## monoclinic NbTe2 [C2/m], -0.5% biaxial strain parallel to (100)
DFT-r2SCAN results
remark: doubtful
length of lattice vector a: 15.11 Å
expt.: NbTe2 (distorted 1T (1T') monoclinic, C2/m): a = 19.39, b = 3.642, c = 9.375 Å (300 K, X-ray diffraction, on the paper's own axes)

## Pt2Cu3 [R-3m]
HSE12s results
calculated energy gap: 0.0 eV

## Ni5Cu2Al7 [Cmmm]
BEEF-vdW results
calculated energy gap: 0.0 eV

## W6Si3C2N [P2]
DFT-r2SCAN results
length of lattice vector a: 4.119 Å
b: 6.136 Å
c lattice constant: 6.381 Å
density ρ: 13.05 g/cm³
nearest-neighbor distance averaged over all atoms: 2.275 Å
β (conventional cell): 104.8 deg

## C4H6Cl10Si4 [P-1]
r2SCAN+D3(BJ) results
remark: doubtful: the cell isn't fully relaxed
V/N: 19 Å^3/atom
expt.: volume 18.94 Å³/atom (293 K, diffraction)

## delafossite LaCuO2 [R-3m], +1.6% biaxial strain in the (10-10) plane
PET-OMat-S (machine-learned potential) results
V/N: 19 Å^3/atom
expt.: unstrained LaCuO2 (R-3m): volume 18.10 Å³/atom (diffraction)

## CrIn [P4/nmm]
MACE-MPA-0 (machine-learned potential) results
remark: not the ground state
heat of formation: 0.3 eV per atom

## In2BiSe [P4/mmm]
DFT-HSE06 results
V/N: 28 Å^3/atom

## Ag3In4 [C2/m]
DFT-r2SCAN results
density of states within about 0.2 eV of the Fermi energy: 0.407 states/eV per atom

## Ti3Ni4 [I4/mmm]
DFT-HSE06 results
calculated energy gap: 0.0 eV

## PtSeO4 [Cmcm]
DFT (LDA) results
remark: doubtful
hole effective mass mh* harmonically averaged over directions: 1.489 m₀

## TaSn2S2Se4 [Cm]
rVV10 results
V/N: 26 Å^3/atom

## La2AgPb [Fm-3m]
optB86b-vdW results
heat of formation: -0.5 eV per atom

## Co2RhAl4 [R-3m]
DFT-r2SCAN results
density of states within about 0.2 eV of the Fermi energy: 0.600 states/eV per atom

## Co3Pt2Cu [C2/m], -0.75% biaxial strain parallel to (001)
EAM (force field) results
E_strained − E_unstrained: 0.784 meV/atom
mean biaxial stress (tension positive): -1.407 GPa

## ordered Sn0.125Si0.875C [R3m]
DFT-r2SCAN results
hole effective mass mh* harmonically averaged over directions: 0.605 m₀